First-principles data

| Compound | Space group | Case | Method | Remark | Result | measured |
|---|---|---|---|---|---|---|
| Cs2Sn2Br3I3 | Cmmm, No. 65 | uniaxial [100] strain of -0.5% | r2SCAN | - | total energy per atom referenced to zero strain 0.145 meV/atom; uniaxial stress (+ tensile, − compressive) -0.214 GPa | - |
| Ti2W5 | Fmmm, No. 69 | uniaxial [001] strain of +0.75% | PBEsol | - | density of states within about 0.2 eV of the Fermi energy 0.891 states/eV per atom; total energy per atom referenced to zero strain 0.687 meV/atom; uniaxial stress (+ tensile, − compressive) 2.047 GPa | - |
| cubic perovskite BiAlO3 | Pm-3m, No. 221 | Pm-3m starting model | HSE06@PBE | - | theoretical lowest direct bandgap 3.042 eV | - |
| Cs2Ge2Cl3Br3 | Cm, No. 8 | shear strain of +2.25% between the [001] and [010] directions | revPBE | doubtful: the gap is so narrow that the bands may be inverted | conduction-band effective mass 0.09 m₀ | - |
| orthorhombic CrVO4 | Cmcm | - | PBEsol | not the ground state; doubtful | hole eff. mass (directional harmonic avg.) 1.726 m₀ | - |
| ScFe3Mn3Sn6 | P6mm, No. 183 | (0001) in-plane biaxial strain of +0.75% | PBE | - | spin polarization around the Fermi energy -26.89 %; maximum spin magnetic moment on a single atom 2.534 Bohr magnetons; total energy per atom referenced to zero strain 1.017 meV/atom; average in-plane normal stress (+ tensile, − compressive) 1.699 GPa | - |
| Sn2ZnO3 | Cmm2 | at 3 GPa | PBE+D3 | - | theoretical lowest direct bandgap 0.985 eV | - |
| Sr2TiMoO6 | I4/m, No. 87 | - | PBEsol | - | density of states within about 0.2 eV of the Fermi energy 0.315 states/eV per atom; maximum spin magnetic moment on a single atom 0.000 Bohr magnetons | - |
| Lu2HgS4 | Fd-3m, No. 227 | - | PET-OMat-S+D3(BJ) (machine-learned potential) | - | longitudinal wave velocity of the polycrystalline aggregate 3.936 km s⁻¹; polycrystalline transverse sound velocity 1.933 km s⁻¹; Debye temperature (elastic) 224.3 K | - |
| In3P2As | P3m1 | -1.5% biaxial strain in the (0001) plane | GFN1-xTB (tight binding) | without LO-TO splitting | ω_max(Γ) 342 cm⁻¹ | - |
| layered perovskite Rb2MnF4 | - | (001) in-plane biaxial strain of +0.75% | PBEsol | - | maximum spin magnetic moment on a single atom 4.490 Bohr magnetons; total energy per atom referenced to zero strain 0.227 meV/atom; average in-plane normal stress (+ tensile, − compressive) 0.560 GPa | - |
| LiTlSnAs2 | P-4m2, No. 115 | - | MACE-MPA-0 (machine-learned potential) | - | lowest zone-center optical phonon frequency (negative if imaginary) 41.54 cm⁻¹ | - |
| SnCO4 | P2 | - | r2SCAN | - | theoretical band gap Eg 2.29 eV | - |
| Tl2CoP2O7 | P-421m, No. 113 | - | PBE+U | - | ΔEf -2.17 eV per atom | - |
| ScAlB2N4 | Pm, No. 6 | - | r2SCAN0 | - | theoretical lowest direct bandgap 4.708 eV | - |
| FeAsS | P21/c | -3% biaxial strain in the (100) plane, other dimensions held | LDA | - | average in-plane normal stress (+ tensile, − compressive) -17.16 GPa | - |
| KLaTi2O6 | Amm2, No. 38 | - | PBEsol | - | volumetric mass density 5.197 g/cc; mean nearest-neighbour (NN) spacing 2.085 angstrom; lattice parameter a 7.813 angstrom; lattice parameter b 5.499 angstrom; unit cell dimension c 5.498 angstrom; average Ti-site bond length (6 nearest neighbors) 1.955 angstrom | - |
| face-centered cubic Co | - | - | LDA | - | magnetic moment 1.49 μ_B/atom | saturation moment per atom = 1.7 μB (fcc, bulk phase value) |
| NaMnH3 | Pm-3m | +1.5% biaxial strain in the (111) plane, other dimensions held | HSE06 | not the ground state | maximum spin magnetic moment on a single atom 4.218 Bohr magnetons | - |
| In4Se3S | P-3m1 | P-3m1 order with 17% unlike pairs | r2SCAN | - | hole eff. mass (directional harmonic avg.) 0.257 m₀ | - |
| ordered Sn0.375Si0.625 | Cm, No. 8 | uniaxial [100] strain of -2.4% | PET-OMat-S (machine-learned potential) | - | total energy per atom referenced to zero strain 4.933 meV/atom; uniaxial stress (+ tensile, − compressive) -2.559 GPa | - |
| 1T-HfSe2 | P-3m1 | +2.25% shear strain between [11-20] and [0001] | B3PW91 | doubtful: the step to a band edge, which was taken from another method's bands, may not hold here | theoretical band gap Eg 1.41 eV | unstrained HfSe2 (1T octahedral layered, P-3m1): band gap = 1.13 eV |
| VW3 | Cmmm, No. 65 | - | PET-OMat-S (machine-learned potential) | - | volume per atom 15.5 Å3/atom | - |
| rutile TiO2 | - | - | MACE-MPA-0 (machine-learned potential) | - | lowest zone-center optical phonon frequency (negative if imaginary) -111.8 cm⁻¹ | - |